Simulation summary

With LDA, we obtain for a 2D sheet of orthorhombic ordered W0.5Mo0.5O3 in Pmn21, #31 (1-layer slab) (remark: doubtful) an ionization energy of 8.45 eV.

Calculations on NaLi3H8N4 in C2 with PBEsol yield a hole effective mass (harmonic mean over directions) of 2.835 m0 and a maximum zone-centre vibrational frequency of the computational cell of 3395 cm^-1.

With AM05, we obtain for the (010) face of monoclinic SrCaCd4Sb4 in C2/m, #12 (4.7 Å thin film) an ionization energy of 4.38 eV.

Calculations on the (001) face of cubic ordered Sc0.5Ga0.5N in Fd-3m, #227 (8.7 Å thin film) with PET-OMAD-S (machine-learned potential) yield a γ_surf of 1.03 J m-2.

Calculations on tetragonal CsK3Ta2Cl12 in P-4m2, #115 with PBE yield a ΔE_mix vs. Fm-3m Cs2TaCl6 and Fm-3m K2TaCl6 of 2.980 meV atom⁻¹.

Calculations on the (110) face of zinc-blende ZnTe (19.3 Å thin film) with PBEsol yield a mean nearest-neighbor separation of 2.604 Å, a film thickness measured between the outermost atomic centers of 17.55 Å and a separation of the closest pair of atoms of 2.571 Å.

Calculations on neutral O at an interstitial site in trigonal InGaPSb in P3m1, #156 (36-atom supercell) with rSCAN yield a D(E) averaged from about 0.4 eV below to about 0.4 eV above E_F of 0.136 states/eV per atom.

With PBE, we obtain for a sheet of HfZrTiSnS8 a calculated bandgap of 0.76 eV.

Experiment gives LiRuF6 (R-3) a = 5.074, c = 13.524 Å (299 K, synchrotron powder XRD). With PBE, we obtain for rhombohedral LiRuF6 in R-3, #148 a unit cell dimension c of 13.63 Å.

Calculations on a neutral Zr antisite on the Ti site in orthorhombic Pb3ZrTi2O9 in Cmm2, #35 (30-atom cell, μ_i = μ_i(pure element)) with PET-OMAD-S (machine-learned potential) yield a formation enthalpy of -0.55 eV.

Calculations on a (010) film of Ga2AlNP2 (about 7 Å thick (on the ordered crystal's own axes), with Sb for the outermost P) with HSE06@PBE yield a calculated min. direct gap of 2.169 eV.

Calculations on a 2D sheet of rhombohedral Hf2TiSe6 in R-3, #148 (1-layer slab) with LDA (remark: doubtful) yield a work function φ of 5.49 eV.